DFT results

Compound & Symmetry & System & Functional & Remark & E_f [eV per atom] & lab value \\
\hline
SrRh2Ga2 & Fddd & - & GGA-PBEsol & - & -0.7 & - \\
CsNa2P & #59 & - & PET-OMat-S (machine-learned potential) & - & -0.3 & - \\
Sc3CoGa3Ge2 & #189 & - & r²SCAN+rVV10 & - & -0.7 & - \\
Pt5Al3 & #65 & - & MACE-MPA-0 (machine-learned potential) & - & -0.9 & Pt5Al3 (Pbam): formation enthalpy = -704 kJ/mol (quoted from the de Boer and Pretorius compilations) \\
Mg2Zn5O7 & #44 & Imm2 order with 43% unlike pairs & MACE-MPA-0 (machine-learned potential) & - & -1.9 & - \\
CdGa7 & #225 & - & r2SCAN meta-GGA & - & 0.1 & - \\
Sc4PTe4 & #87 & - & GGA-PBEsol & - & -1.2 & - \\
Ga2AlNAs2 & #164 & - & r²SCAN+D3(BJ) & doubtful: it includes the strain energy of another functional's geometry & 0.1 & - \\
WMn2AlB4 & #47 & - & DFT-LDA & - & -0.4 & - \\
LaCrO3 & R-3c & - & r²SCAN+rVV10 & doubtful: it includes the strain energy of another functional's geometry & -3.3 & LaCrO3 (Pnma): formation enthalpy = -1536 kJ/mol, or -3.184 eV/atom (298.15 K, from solid-state cell emf measured at 875-1175 K) \\
Ga5P2As2Sb & #5 & - & MACE-MPA-0 (machine-learned potential) & - & -0.3 & - \\
HoCsSe2 & #166 & - & PET-OMat-S (machine-learned potential) & - & -1.7 & - \\